Calculated properties

r2SCAN with spin-orbit coupling predicts that PbHfO3 [Ima2] has a valence-band-edge spin splitting calculated with r²SCAN of 11 meV, a r2SCAN Rashba coefficient αR at the valence band maximum of 0.35 eV Å, a fraction of the valence-band-edge spin texture along a single axis (r2SCAN) of 90 %, an overall weight of one spin axis in the VB-edge spin texture with the r2SCAN meta-GGA of 90 % and a CBM spin splitting (r2SCAN) of 0.000 meV.
r²SCAN gives Sr7Mg [P4/mmm] a V/N of 52 Å³ per atom.
a calculation of effective masses (r2SCAN on HSE06's structure, without spin-orbit coupling) gives ZrCuNaSe3 [Pnma] a direction-averaged hole mass of 0.92 m₀, a conduction-band density of states effective mass of 2.56 m₀, a minimum directional electron effective mass of 0.37 m₀, an electron effective mass in the heaviest direction of 9.58 m₀, a vertical energy gap from the conduction band edge to the next band up of 0.17 eV and a m*_DOS,h of 2.26 m₀.
r²SCAN gives Ga5Ca3 [Cmcm] a signed spin polarisation of the current (majority +, minority −) of 0.0 %, a smallest unscreened plasma frequency for any polarisation direction of 2.02 eV, a ħω_p (largest principal component) of 3.87 eV, a resistivity × mean free path (ρλ) of 33.0 10⁻¹⁶ Ω m², a resistivity–mean free path product along the most favorable axis of 18.9 10⁻¹⁶ Ω m² and a resistivity × electron MFP, worst axis of 64.3 10⁻¹⁶ Ω m².
HSE06 predicts that Sr2CuNS [P4/mmm] has a computed smallest direct gap of 1.65 eV.
r²SCAN predicts that TlSe-type thallium indium sulfide has an electron effective mass m* of 0.41 m₀.
r²SCAN gives trisodium trithioarsenite (Na3AsS3) [P213] a maximum electromechanical coupling coefficient k_t² of 0.3 %, a piezoelectric charge coefficient d33 along the direction of its maximum of 3.6 pC/N, a maximum longitudinal piezoelectric constant e33 of 0.11 C/m2, a largest transverse piezoelectric stress coefficient e31,f of a film clamped in plane of 0.10 C/m2, a maximum piezoelectric voltage constant g33 of 40.9 mV m/N and a maximum energy harvesting figure of merit e31,f²/ε of 0.1 GPa.
optB86b-vdW predicts that NbKOBr4 [C2] has a density of 4.09 g/cm3.
r2SCAN+rVV10 with independent particles and HSE06's gap, at 589 nm predicts that MgK2H4 [I4/mmm] (gap: HSE06, wavelength: 589, thickness: 500) has a sub-direct-gap refractive index n(589 nm) of 1.74 and a refractive-index anisotropy Δn at 589 nm (when below the direct energy gap) of 0.000.
r2SCAN+D4 gives mercuric molybdate (HgMoO4) [P2/c] a V/N of 13 Å³ per atom. Experiment gives HgMoO4 (C2/c) a volume of 13.58 Å³/atom (diffraction).
r²SCAN predicts that Fe3TlTe3 [P21/m] has a V/N of 24 Å³ per atom. When Fe3TlTe3 (P63/m) is measured, the volume is 22.84 Å³/atom (diffraction).
r2SCAN+rVV10 predicts that antimony(III) iodide (SbI3) [Cc] has a lowest zone-centre optical mode frequency of 26 cm-1, a frequency of the highest optical mode at the Γ point (LO–TO splitting included) of 174 cm-1 and an average frequency of the IR-active modes of 61 cm-1.
r²SCAN gives BaCu4Te3 [Cmcm] a formation energy per atom of -0.5 eV per atom.
r2SCAN+rVV10 predicts that CIPS (copper indium thiophosphate) [Cc] has a static dielectric constant of 10.
r²SCAN gives LiTlCdS2 [R3m] a net magnetic moment μ of 0.0 μ_B/atom.
r2SCAN with spin-orbit coupling predicts that WC-type zirconium monotelluride has an average spin splitting at the Fermi level (r2SCAN) of 27 meV.
r2SCAN+rVV10 gives CaLiSb [P4/nmm] a formation energy per atom of -1.1 eV per atom.
anisotropic Eliashberg theory in r2SCAN predicts that CuTlGa3 [P4/nmm] has an anisotropic Migdal–Eliashberg critical temperature Tc calculated with r²SCAN of 4.6 K.
r2SCAN+rVV10 predicts that thorium nitride iodide (ThNI) [P4/nmm] has a hole effective mass in the heaviest direction of 5.93 m₀, a VB1–VB2 splitting at the VBM of 0.00 eV, a minimum energy separation to the next conduction band for states near the CBM of 0.55 eV, a minimum VB1–VB2 splitting over states near the VBM of 0.00 eV, an abs(Ec↑ − Ec↓) of 0.00 eV and an abs(Ev↑ − Ev↓) of 0.00 eV.
r²SCAN predicts that Mo6TbAs2S6 [R-3] has a formation energy per atom of -0.8 eV per atom.
r²SCAN predicts that Ge3SeS2 [Pnma] has a static dielectric constant of 15.
r²SCAN predicts that tetragonal sodium tetrahydroborate [P42/nmc] has a density of 1.17 g/cm3, an E_compound − E_competing phases of -84 meV atom⁻¹ and a crystal binding energy relative to isolated atoms of 3.15 eV per atom. Experiment gives NaBH4 (face-centred cubic, Fm-3m) a density of 1.074 g/cm³.
r2SCAN+rVV10 predicts that KB2F7 [C2] has a static dielectric constant of 4.
r²SCAN predicts that PtGe2O6 [P42/mnm] has a V/N of 10 Å³ per atom.